PBEsol+D3(BJ) run on GaAl5P3As3 [P3m1, trigonal] finished: volume = 21.2 Å³ per atom
HSE06 run on 3C-aluminum nitride finished: computed smallest direct gap = 5.343 eV [observed: AlN (F-43m): smallest direct gap 5.93 eV (film, spectroscopic ellipsometry)]
PBE run on HgZnSSe [R3m, rhombohedral], at 4 GPa finished: change in volume = -6.506 %
Stillinger-Weber (force field) run on ordered Cd0.2Hg0.8Se [I-4m2, tetragonal] finished: volume = 28.1 Å³ per atom
PBE run on CaMn2Pb2 [I4/mmm, tetragonal], ferromagnetic (001) planes stacked antiferromagnetically finished: volume = 25.3 Å³ per atom
PET-OMat-S (machine-learned potential) run on TiVGe2 [Pmmm, orthorhombic], at 4.5 GPa finished: volume = 14.8 Å³ per atom
LDA run on ordered ReS1.5Se0.5, two-dimensional structure finished: formation energy = -0.43 eV per atom
LDA run on ScGaAl2N4 [Pm, monoclinic], -0.8% (001) biaxial strain finished: hole mass (harmonic mean over directions) = 1.432 m_e
LDA run on ordered HgS0.5Te0.5 [P3m1, trigonal] finished: volume = 28.1 Å³ per atom
PBE run on ordered Cd0.5Hg0.5Se [P-4m2, tetragonal] finished: volume = 30.2 Å³ per atom
PBEsol run on Y2PBrCl2 [Pmmm, orthorhombic] finished: density of states within about 0.2 eV of the Fermi level = 0.255 states/eV per atom
PBE run on Si [Pm-3m] finished: volume = 16.2 Å³ per atom [observed: Si (Fd-3m): volume 20.02 Å³/atom (298 K, diffraction)]
MACE-MPA-0 (machine-learned potential) run on WGeSi [I4mm] finished: lowest optical phonon at the zone centre (negative if imaginary) = 151.1 cm⁻¹
PBE run on Y2TaNbO8 [C222, orthorhombic], at 6 GPa finished: lattice constant a = 5.640 Å, lattice constant b = 10.89 Å, lattice constant c = 5.640 Å, density = 5.557 g/cm³, mean distance to the nearest neighbour = 2.007 Å, shortest distance from O to its first shell of neighbours = 1.956 Å
SevenNet-0 (machine-learned potential) run on Sc2BiAlO6 [R3, rhombohedral], +1% [0001] uniaxial strain finished: volume = 12.2 Å³ per atom
MACE-MPA-0 (machine-learned potential) run on HfWO5 [Pmm2], +2% biaxial strain in the (001) plane finished: volume = 15.2 Å³ per atom